Calculated properties

formula & symmetry & case & experiment & method & result \\
\hline
NaMo3Se3 & P63/m & -1% biaxial strain in the (11-20) plane & unstrained NaMo3Se3 (P63/m): a = 8.65 Å & DFT-PBE & unit-cell parameter a 8.785 Å; lattice parameter c 4.465 Å; ρ 6.036 g/cm³; average nearest-neighbour interatomic distance 2.726 Å; shortest center-to-vertex distance in the Na coordination polyhedron 3.251 Å; longest Na–neighbour distance in the first coordination sphere 3.680 Å \\
cubic cerium(IV) oxide & - & - & a = 5.411 Å (cerianite), density = 7.3 g/cm³ (approximate) & DFT-PBEsol & unit-cell parameter a 5.398 Å; ρ 7.269 g/cm³; average nearest-neighbour interatomic distance 2.337 Å; shortest center-to-vertex distance in the Ce coordination polyhedron 2.337 Å; longest Ce–neighbour distance in the first coordination sphere 2.337 Å \\
thulium nickel germanide TmNiGe3 & Cmmm & - & - & DFT-PBE & unit-cell parameter a 4.075 Å; unit cell dimension b 21.64 Å; lattice parameter c 4.064 Å \\
Pd3Au3Sn2 & Pmm2 & -2.4% biaxial strain in the (001) plane & - & DFT (r2SCAN) & unit-cell parameter a 4.582 Å; unit cell dimension b 5.815 Å; lattice parameter c 5.206 Å; ρ 13.74 g/cm³; average nearest-neighbour interatomic distance 2.810 Å; shortest center-to-vertex distance in the Pd coordination polyhedron 2.760 Å \\
rock salt zinc(II) oxide & - & -1% (111) biaxial strain & ZnO (rocksalt, Fm-3m): a = 4.275 Å (high-pressure phase, X-ray diffraction); unstrained ZnO (rock salt, Fm-3m): density = 6.91 g/cm³ & DFT-PBE & unit-cell parameter a 4.321 Å; ρ 6.700 g/cm³; average nearest-neighbour interatomic distance 2.161 Å; shortest center-to-vertex distance in the O coordination polyhedron 2.161 Å; longest O–neighbour distance in the first coordination sphere 2.161 Å; strain along the (111) plane normal 0.813 % \\
orthorhombic platinum monosilicide & Pnma & +0.8% uniaxial deformation along [001] & PtSi (Pnma): a = 5.61, b = 3.6, c = 5.95 Å (powder, X-ray diffraction, on the paper's own axes); unstrained PtSi (Pnma): density = 12.4 g/cm³ (300 K) & DFT-PBE & unit-cell parameter a 5.647 Å; unit cell dimension b 3.614 Å; lattice parameter c 6.041 Å; ρ 12.03 g/cm³; average nearest-neighbour interatomic distance 2.439 Å; shortest center-to-vertex distance in the Si coordination polyhedron 2.439 Å \\
norsethite BaMgC2O6 & R-3m & +2.25% (10-10) biaxial strain & unstrained BaMgC2O6 (norsethite, R32): density = 3.838 g/cm³ (298 K, X-ray); unstrained BaMgC2O6 (R-3m): a = 5.022, c = 16.77 Å (diffraction) & DFT-PBE & unit-cell parameter a 5.060 Å; lattice parameter c 17.25 Å; ρ 3.607 g/cm³; average nearest-neighbour interatomic distance 1.542 Å; shortest center-to-vertex distance in the Ba coordination polyhedron 2.976 Å; longest Ba–neighbour distance in the first coordination sphere 3.375 Å \\
tetragonal perovskite monostrontium ruthenate & I4/mcm & +2% uniaxial deformation along [001] & unstrained SrRuO3 (orthorhombic perovskite, Pnma): density = 6518 kg/m³ & DFT-PBE & unit-cell parameter a 5.529 Å; lattice parameter c 8.194 Å; ρ 6.275 g/cm³; average nearest-neighbour interatomic distance 2.121 Å; shortest center-to-vertex distance in the O coordination polyhedron 1.993 Å; longest O–neighbour distance in the first coordination sphere 2.048 Å \\
TaWSi4 & Cmmm & -1.5% uniaxial strain along [001] & - & DFT-PBEsol & unit-cell parameter a 4.570 Å; unit cell dimension b 7.994 Å; lattice parameter c 4.500 Å; ρ 9.640 g/cm³; average nearest-neighbour interatomic distance 2.613 Å; shortest center-to-vertex distance in the Si coordination polyhedron 2.611 Å \\
WMoTe4 & Pmn21 & -1% biaxial strain in the (001) plane & - & PBE+D3(BJ) & unit-cell parameter a 3.450 Å; unit cell dimension b 6.232 Å; lattice parameter c 13.59 Å; ρ 8.985 g/cm³; average nearest-neighbour interatomic distance 2.736 Å; shortest center-to-vertex distance in the Mo coordination polyhedron 2.709 Å \\
FeTaP2I2 & P-6m2 & -0.8% biaxial strain in the (0001) plane & - & PBE+D3(BJ) & unit-cell parameter a 3.403 Å; lattice parameter c 12.01 Å; ρ 7.617 g/cm³; average nearest-neighbour interatomic distance 2.545 Å; shortest center-to-vertex distance in the Fe coordination polyhedron 2.273 Å; longest Fe–neighbour distance in the first coordination sphere 2.273 Å \\
Sn2GeSi & Pmm2 & - & - & DFT-PBEsol & unit-cell parameter a 4.230 Å; unit cell dimension b 4.286 Å; lattice parameter c 6.086 Å; ρ 5.090 g/cm³; average nearest-neighbour interatomic distance 2.551 Å; shortest center-to-vertex distance in the Si coordination polyhedron 2.484 Å \\